{"compound": "Cd2HgTe3", "space_group": "I-4m2", "method": "GGA-PBEsol", "cell length a [Å]": 4.602, "lattice parameter c [Å]": 19.48, "calculated density [g/cm3]": 6.505, "avg. NN distance rNN [Å]": 2.814}
{"compound": "Ni2GeSi", "space_group": "Pmm2, No. 25", "system": "+1% uniaxial strain parallel to [100]", "method": "GGA-PBE", "cell length a [Å]": 3.237, "unit-cell parameter b [Å]": 3.231, "lattice parameter c [Å]": 4.805, "calculated density [g/cm3]": 7.208, "avg. NN distance rNN [Å]": 2.369, "shortest Si–neighbor distance in the first coordination shell [Å]": 2.338}
{"compound": "Ge5S4Se6", "space_group": "P-3m1", "method": "rev-vdW-DF2", "cell length a [Å]": 3.543, "lattice parameter c [Å]": 29.89, "calculated density [g/cm3]": 4.932, "avg. NN distance rNN [Å]": 2.520, "shortest S–neighbor distance in the first coordination shell [Å]": 2.465, "longest S bond length in the first coordination shell [Å]": 2.473}
{"compound": "Cr3Ge", "space_group": "Pm-3m, No. 221", "system": "(111) biaxial strain, ε = -1.5%", "observed": "unstrained Cr3Ge (cubic, Pm-3n): density 7.28 g/cm³", "method": "GGA-PBEsol", "cell length a [Å]": 3.603, "calculated density [g/cm3]": 8.124, "avg. NN distance rNN [Å]": 2.519, "shortest Cr–neighbor distance in the first coordination shell [Å]": 2.519, "longest Cr bond length in the first coordination shell [Å]": 2.576, "strain along the (111) plane normal [%]": 1.840}
{"compound": "NiCdO4", "space_group": "Imma, No. 74", "system": "under 3 GPa pressure", "method": "GGA-PBEsol", "cell length a [Å]": 5.148, "unit-cell parameter b [Å]": 6.489, "lattice parameter c [Å]": 9.624, "calculated density [g/cm3]": 4.857, "avg. NN distance rNN [Å]": 1.738, "shortest Ni–neighbor distance in the first coordination shell [Å]": 1.832}
{"compound": "HfSn3O8", "space_group": "I-42m, No. 121", "system": "under 10 GPa pressure", "method": "r²SCAN", "cell length a [Å]": 4.982, "lattice parameter c [Å]": 10.44, "calculated density [g/cm3]": 8.491, "avg. NN distance rNN [Å]": 2.003, "shortest Sn–neighbor distance in the first coordination shell [Å]": 1.965, "longest Sn bond length in the first coordination shell [Å]": 2.023}
{"compound": "Sr2TiNbO6", "space_group": "I4/m, No. 87", "system": "(001) biaxial strain, ε = +2%", "method": "GGA-PBE", "cell length a [Å]": 5.760, "lattice parameter c [Å]": 7.931, "calculated density [g/cm3]": 5.200, "avg. NN distance rNN [Å]": 2.164, "shortest Nb–neighbor distance in the first coordination shell [Å]": 1.996, "longest Nb bond length in the first coordination shell [Å]": 2.040}
{"compound": "GeSi2", "space_group": "P-3m1, No. 164", "method": "GGA-PBEsol", "cell length a [Å]": 3.901, "lattice parameter c [Å]": 9.561, "calculated density [g/cm3]": 3.396, "avg. NN distance rNN [Å]": 2.380}
{"compound": "wolframite-type NiWO4", "observed": "a = 4.599, b = 5.664 Å (monoclinic wolframite, 300 K, powder XRD, on the paper's own axes)", "method": "GGA-PBE", "cell length a [Å]": 4.615, "unit-cell parameter b [Å]": 5.713, "lattice parameter c [Å]": 4.964, "calculated density [g/cm3]": 7.779, "avg. NN distance rNN [Å]": 1.897, "β angle of the conventional unit cell [degrees]": 90.11}
{"compound": "Lu4Ti3O12", "space_group": "R-3", "system": "at 8 GPa", "method": "r²SCAN", "cell length a [Å]": 5.339, "lattice parameter c [Å]": 24.58, "calculated density [g/cm3]": 8.500, "avg. NN distance rNN [Å]": 1.970, "shortest O–neighbor distance in the first coordination shell [Å]": 1.896, "longest O bond length in the first coordination shell [Å]": 2.192}
{"compound": "orthorhombic Sb2Se3", "space_group": "Pnma", "observed": "a = 11.775, b = 3.975, c = 11.626 Å (orthorhombic, 300 K, Pnma setting, powder XRD, on the paper's own axes), density 5.848 g/cm³", "method": "r²SCAN+D3(BJ)", "cell length a [Å]": 12.00, "unit-cell parameter b [Å]": 3.987, "lattice parameter c [Å]": 11.53, "calculated density [g/cm3]": 5.784, "avg. NN distance rNN [Å]": 2.647, "shortest Se–neighbor distance in the first coordination shell [Å]": 2.600}
{"compound": "BaSrZr2S6", "space_group": "P-6m2, No. 187", "method": "GGA-PBE", "cell length a [Å]": 6.850, "lattice parameter c [Å]": 6.241, "calculated density [g/cm3]": 3.927, "avg. NN distance rNN [Å]": 2.734, "shortest Ba–neighbor distance in the first coordination shell [Å]": 3.426, "longest Ba bond length in the first coordination shell [Å]": 3.667}
{"compound": "α-V2O5", "space_group": "Pmmn, No. 59", "system": "under 2 GPa pressure", "observed": "V2O5 (Pmmn): a = 11.51, c = 4.37 Å (single crystal, on the paper's own axes); V2O5 (shcherbinaite, Pmmn) at ambient pressure: density 3.36 g/cm³ (synthetic)", "method": "PBE+D3(BJ)", "cell length a [Å]": 3.541, "unit-cell parameter b [Å]": 11.65, "calculated density [g/cm3]": 3.485, "avg. NN distance rNN [Å]": 1.700, "shortest O–neighbor distance in the first coordination shell [Å]": 1.596, "longest O bond length in the first coordination shell [Å]": 2.050}
{"compound": "cubic perovskite KNiF3", "space_group": "Pm-3m", "observed": "a = 4.015 Å (cubic perovskite), density 3.99 g/cm³ (perovskite)", "method": "GGA-PBE", "cell length a [Å]": 4.058, "calculated density [g/cm3]": 3.845, "avg. NN distance rNN [Å]": 2.197}
{"compound": "YMoSe3", "space_group": "P3m1, No. 156", "system": "(0001) biaxial strain, ε = +2.4%", "method": "PBE+D3(BJ)", "cell length a [Å]": 4.039, "lattice parameter c [Å]": 9.310, "calculated density [g/cm3]": 5.324, "avg. NN distance rNN [Å]": 2.566, "shortest Mo–neighbor distance in the first coordination shell [Å]": 2.430, "longest Mo bond length in the first coordination shell [Å]": 2.464}
{"compound": "2H-WSe2", "space_group": "P63/mmc, No. 194", "system": "(0001) biaxial strain, ε = +2.4%", "observed": "unstrained WSe2 (hexagonal, P63/mmc): a = 3.29, c = 12.95 Å, density 9 g/cm³", "method": "PBE+D3(BJ)", "cell length a [Å]": 3.356, "lattice parameter c [Å]": 12.66, "calculated density [g/cm3]": 9.193, "avg. NN distance rNN [Å]": 2.549, "shortest Se–neighbor distance in the first coordination shell [Å]": 2.549, "longest Se bond length in the first coordination shell [Å]": 2.549}